Calculated properties

When TiCaP₂O₈ (C2/m) is calculated with MACE-MPA-0 (machine-learned potential), the volume per atom is 13 Å³/atom. We ran PBEsol on CdBeGeO₄ (I4̄) and found that its volume per atom is 12 Å³/atom. We ran PBEsol on Ca₂SrBaSb₂O (I4mm) and found that its volume per atom is 28 Å³/atom. When YNbSe4 (I41/a) is calculated with MACE-MPA-0+D3(BJ) (machine-learned potential), the volume per atom is 25 Å³/atom. When Ni4BSi (P4/mmm) is calculated with HSE06, the volume per atom is 11 Å³/atom. Measurements on C13H9NSe (P212121) at ambient pressure find a volume of 10.91 Å³/atom (163 K, diffraction). When C₁₃H₉NSe (P2₁2₁2₁) (under 2 GPa) is calculated with r²SCAN+D3(BJ), the volume per atom is 9 Å³/atom. When Al₂PtHf₆ (P6̄2m) (uniaxial strain ∥ [11̄00]: +1.6%) is calculated with SevenNet-l3i5 (machine-learned potential), the volume per atom is 20 Å³/atom. When CdGeO3 (C2/c) is measured, the volume is 13.41 Å³/atom (diffraction). When cadmium metagermanate (CdGeO₃) (R3̄c) is calculated with PET-OMAD-S (machine-learned potential), the volume per atom is 10 Å³/atom. When ZrSn3O8 (Cm) is calculated with r2SCAN, the volume per atom is 14 Å³/atom. We ran rVV10 on ordered WTe₁.₇₅S₀.₂₅ (Pm) ((001)-plane biaxial strain: +1.5%) and found that its volume per atom is 26 Å³/atom. When Ag₂KPCl₆ (R3) is calculated with MACE-MPA-0 (machine-learned potential), the volume per atom is 31 Å³/atom. When Pd₃TeSe₅ (R3) is calculated with SevenNet-0 (machine-learned potential), the volume per atom is 21 Å³/atom.